Simulation summary

Task: estimate the HSE06 result for zirconium(IV) oxide (Pca2₁) ((010) in-plane biaxial strain of +3%, no out-of-plane cell relaxation).
Answer: avg. NN distance r_NN 2.063 Å, d_min(O–first shell) 2.042 Å and maximum first-shell bond length around oxygen 2.538 Å

Q: What does SevenNet-l3i5 (machine-learned potential) give for Cd₄AuIrBa₂ (Amm2)?
A: The lowest zone-center optical phonon frequency (negative if imaginary) is 35.25 cm-1.

Task: estimate the r²SCAN result for Pt₂Mo₂NbGe₆ (Cm).
Answer: ρ_calc 10.54 g/cc, avg. NN distance r_NN 2.591 Å, unit cell dimension a 9.169 Å, unit-cell parameter b 3.427 Å, lattice parameter c 11.51 Å and lattice angle β of the conventional cell 104.7 degrees

Q: What does PBEsol give for La₂MgSiO₆ (R3̄) (under biaxial strain of -1.2% in the (0001) plane)?
A: The average volume per atom is 10.8 Å3/atom.

Task: estimate the r2SCAN+D4 result for As₂SSe₂ (C2/m).
Answer: hole conductivity effective mass (directional harmonic mean) 0.445 m_e and median energy of optical transitions 3.160 eV

Task: estimate the PBEsol result for K₃AsP₂ (C2/c) (remark: doubtful).
Answer: static ε_r 14.5

Task: estimate the r²SCAN result for Ru₂CeP₂ (I4/mmm).
Answer: near-Fermi-level density of states (DOS, window half-width ≈ 0.2 eV) 0.825 states/eV per atom

Task: estimate the PBEsol+D3 result for a 2D sheet of diantimony tritelluride.
Answer: electron affinity χ 4.25 eV

Q: What does PBEsol give for Mn3B4 (Immm) (+2% biaxial strain in the (010) plane)?
A: The calculated VBM–CBM gap is 0.00 eV.
As measured, unstrained Mn3B4 (Immm) has a band gap of 0 eV (metallic, no gap).

Task: estimate the r²SCAN result for Ni₃PtS₆ (R32).
Answer: average volume per atom 15.5 Å3/atom

Q: What does PET-MAD-S 1.6 (machine-learned potential) give for Ag₃Au₈ (C2/m) (under biaxial strain of +1.5% in the (001) plane)?
A: The ΔE vs. the undeformed cell is 2.497 meV per atom and the average in-plane stress (σ_xx + σ_yy)/2 (tensile > 0) is 1.394 GPa.

Q: What does SOGGA give for AgCuBa₄Sb₂O₈ (I4/mmm)?
A: The near-Fermi-level density of states (DOS, window half-width ≈ 0.4 eV) is 0.330 states/eV per atom.

Task: estimate the LDA result for cinnabar cadmium(II) telluride ([112̄0], [11̄00] shear strain component = +3%).
Answer: ΔE vs. the undeformed cell -4.618 meV per atom and σ_shear 0.529 GPa

Q: What does PBEsol give for MgGe₂ (R3̄m)?
A: The ΔH_f is -0.07 eV atom⁻¹.

Task: estimate the PET-OMat-S (machine-learned potential) result for kesterite copper zinc tin selenide (I4̄) (-2% strain applied along the [100] axis).
Answer: average volume per atom 23.8 Å3/atom
In experiments on unstrained Cu2ZnSnSe4 (I-42m), the volume is 22.93 Å³/atom (diffraction).

Q: What does PBEsol give for Pb3Nb2TiO9 (P-3m1)?
A: The near-Fermi-level density of states (DOS, window half-width ≈ 0.4 eV) is 0.313 states/eV per atom.

Task: estimate the PBEsol result for Fe₄CaSb₁₂ (Im3̄) (FM spin arrangement).
Answer: average volume per atom 21.9 Å3/atom

Task: estimate the PBEsol result for CsRbCa2Bi2 (P4mm).
Answer: m_e* 0.16 m_e

Task: estimate the HSE06 result for antimonic oxide (Cmmm).
Answer: calculated VBM–CBM gap 1.15 eV
Measurements on Sb2O5 (phase not stated) find a band gap of 3.0 eV (anodic passive film on the metal).

Task: estimate the Stillinger-Weber (force field) result for Hg₂Cd₃STe₄ (R3m).
Answer: lowest zone-center optical phonon frequency (negative if imaginary) 26.76 cm-1

Q: What does PBEsol+DMFT give for Ni₅Fe (Cmmm)?
A: The largest persistent d-electron local moment in the paramagnet is 2.485 μB and the maximum equal-time d-shell moment is 2.725 μB.

Task: estimate the PET-OMAD-S (machine-learned potential) result for K4CdZnSn2 (C2/m) (C2/m order with 100% unlike pairs).
Answer: average volume per atom 35.4 Å3/atom

Q: What does MEAM (force field) give for L12 Pt₃Co (-0.5% strain applied along the [001] axis)?
A: The ΔE vs. the undeformed cell is 0.159 meV per atom and the uniaxial normal stress (compression negative) is -0.707 GPa.

Task: estimate the HSE06 result for Sn₂La₂O₅Se₂ (I4/mmm).
Answer: optical absorption threshold at 10 per micron 2.737 eV, optical reflectivity at a wavelength of 589 nm 19.70 %, index of refraction at 589 nm 2.576, optical extinction coefficient at a wavelength of 589 nm 0.210, index of refraction at 193 nm 2.472 and optical extinction coefficient at a wavelength of 193 nm 1.391